{"compound": "Al3Cu2", "space_group": "P-3m1", "system": "+2% uniaxial strain along [11-20]", "method": "EAM (force field)", "remark": "without LO-TO splitting", "highest zone-center phonon [cm-1]": 402}
{"compound": "AlInSe3", "space_group": "C2/m", "method": "HSE06+D3(BJ)", "remark": "without LO-TO splitting", "highest zone-center phonon [cm-1]": 402}
{"compound": "Sc4InGeC2", "space_group": "P-6m2", "method": "GGA-PBEsol", "remark": "without LO-TO splitting", "highest zone-center phonon [cm-1]": 552}
{"compound": "Al5In2As4P3", "space_group": "R3m", "system": "-1% biaxial strain in the (0001) plane", "method": "r²SCAN", "remark": "without LO-TO splitting", "highest zone-center phonon [cm-1]": 453}
{"compound": "In4AlN5", "space_group": "Imm2", "system": "+1.2% uniaxial strain along [010]", "method": "GGA-PBEsol", "remark": "without LO-TO splitting", "highest zone-center phonon [cm-1]": 658}
{"compound": "PdHfMg", "space_group": "P4/nmm", "method": "r²SCAN", "remark": "without LO-TO splitting", "highest zone-center phonon [cm-1]": 287}
{"compound": "YCaC4", "space_group": "Cmmm", "system": "+1% uniaxial strain along [001]", "method": "r²SCAN", "remark": "without LO-TO splitting", "highest zone-center phonon [cm-1]": 1819}
{"compound": "AlCuPdIr", "space_group": "F-43m", "method": "SOGGA11", "remark": "without LO-TO splitting", "highest zone-center phonon [cm-1]": 276}
{"compound": "Ti2N2S", "space_group": "P-3m1", "method": "PET-OMAD-S (machine-learned potential)", "remark": "without LO-TO splitting", "highest zone-center phonon [cm-1]": 601}
{"compound": "Mo4NbTi", "space_group": "P-3m1", "method": "HISS", "remark": "without LO-TO splitting", "highest zone-center phonon [cm-1]": 324}
{"compound": "kesterite-type ZnCu2GeTe4", "method": "PET-OMat-S (machine-learned potential)", "remark": "without LO-TO splitting", "highest zone-center phonon [cm-1]": 203}
{"compound": "PtRu", "space_group": "P4/mmm", "method": "DFT-LDA", "remark": "without LO-TO splitting", "highest zone-center phonon [cm-1]": 214}
{"compound": "CuAuRb2Te2", "space_group": "C2/m", "method": "PET-OMAD-S (machine-learned potential)", "remark": "without LO-TO splitting", "highest zone-center phonon [cm-1]": 273}
{"compound": "TaLaSi", "space_group": "P4/nmm", "method": "PET-OMAD-S (machine-learned potential)", "remark": "without LO-TO splitting", "highest zone-center phonon [cm-1]": 317}
{"compound": "Ga2KF7", "space_group": "Cmmm", "method": "r²SCAN", "remark": "without LO-TO splitting", "highest zone-center phonon [cm-1]": 577}
{"compound": "CaMg2P2O8", "space_group": "P-3", "method": "MACE-MPA-0 (machine-learned potential)", "remark": "without LO-TO splitting", "highest zone-center phonon [cm-1]": 1135}
{"compound": "In2Cu2MgS5", "space_group": "Cm", "system": "+3% biaxial strain in the (010) plane", "method": "GGA-PBEsol", "remark": "without LO-TO splitting", "highest zone-center phonon [cm-1]": 352}
{"compound": "sulfur trioxide", "space_group": "P2_1/c", "system": "+1% biaxial strain in the (010) plane", "method": "r²SCAN+D3(BJ)", "remark": "without LO-TO splitting", "highest zone-center phonon [cm-1]": 1526}
{"compound": "W2MoZrN2", "space_group": "Amm2", "method": "MACE-MPA-0 (machine-learned potential)", "remark": "without LO-TO splitting", "highest zone-center phonon [cm-1]": 504}
{"compound": "Mg2SiSe4", "space_group": "Fd-3m", "system": "at 1.5 GPa", "method": "PBEsol+U", "remark": "without LO-TO splitting", "highest zone-center phonon [cm-1]": 399}
{"compound": "ordered Al0.5In0.5P0.25As0.25Sb0.5", "space_group": "Fmm2", "system": "-1% uniaxial strain along [100]", "method": "HSEsol", "remark": "without LO-TO splitting", "highest zone-center phonon [cm-1]": 383}
{"compound": "m-gallium telluride", "system": "+4.5% uniaxial strain along [010], other dimensions held", "method": "rVV10", "remark": "without LO-TO splitting", "highest zone-center phonon [cm-1]": 253, "measured": "unstrained GaTe (monoclinic, C2/m): highest zone-centre phonon = 283.8 cm⁻¹ (angle-resolved polarized Raman)"}
{"compound": "Si7C", "space_group": "P-4m2", "system": "-2.4% biaxial strain in the (110) plane", "method": "r²SCAN", "remark": "without LO-TO splitting", "highest zone-center phonon [cm-1]": 598}
{"compound": "lithium indium telluride", "space_group": "P-3m1", "system": "+0.75% uniaxial strain along [11-20]", "method": "r²SCAN", "remark": "without LO-TO splitting", "highest zone-center phonon [cm-1]": 235}
{"compound": "ordered GaP0.25As0.25Sb0.5", "space_group": "P-4m2", "method": "SevenNet-l3i5 (machine-learned potential)", "remark": "without LO-TO splitting", "highest zone-center phonon [cm-1]": 311}
{"compound": "Al3Ge", "space_group": "Fm-3m", "method": "GGA-PBEsol", "remark": "without LO-TO splitting", "highest zone-center phonon [cm-1]": 238}
{"compound": "CuPt", "space_group": "P4/mmm", "method": "DFT-LDA", "remark": "without LO-TO splitting", "highest zone-center phonon [cm-1]": 247}
{"compound": "BaNa4P2", "space_group": "R-3m", "method": "r²SCAN", "remark": "without LO-TO splitting", "highest zone-center phonon [cm-1]": 249}
{"compound": "Ag2LaSrSb2", "space_group": "P-3m1", "method": "PET-MAD-S 1.6 (machine-learned potential)", "remark": "without LO-TO splitting", "highest zone-center phonon [cm-1]": 156}
{"compound": "GeSc4STe6", "space_group": "P-3m1", "method": "rVV10", "remark": "without LO-TO splitting", "highest zone-center phonon [cm-1]": 255}
{"compound": "SnLa2SrO6", "space_group": "R3", "method": "MACE-MPA-0 (machine-learned potential)", "remark": "without LO-TO splitting", "highest zone-center phonon [cm-1]": 544}
{"compound": "ordered LiSe0.75S0.25", "space_group": "P3m1", "method": "r²SCAN", "remark": "without LO-TO splitting", "highest zone-center phonon [cm-1]": 357}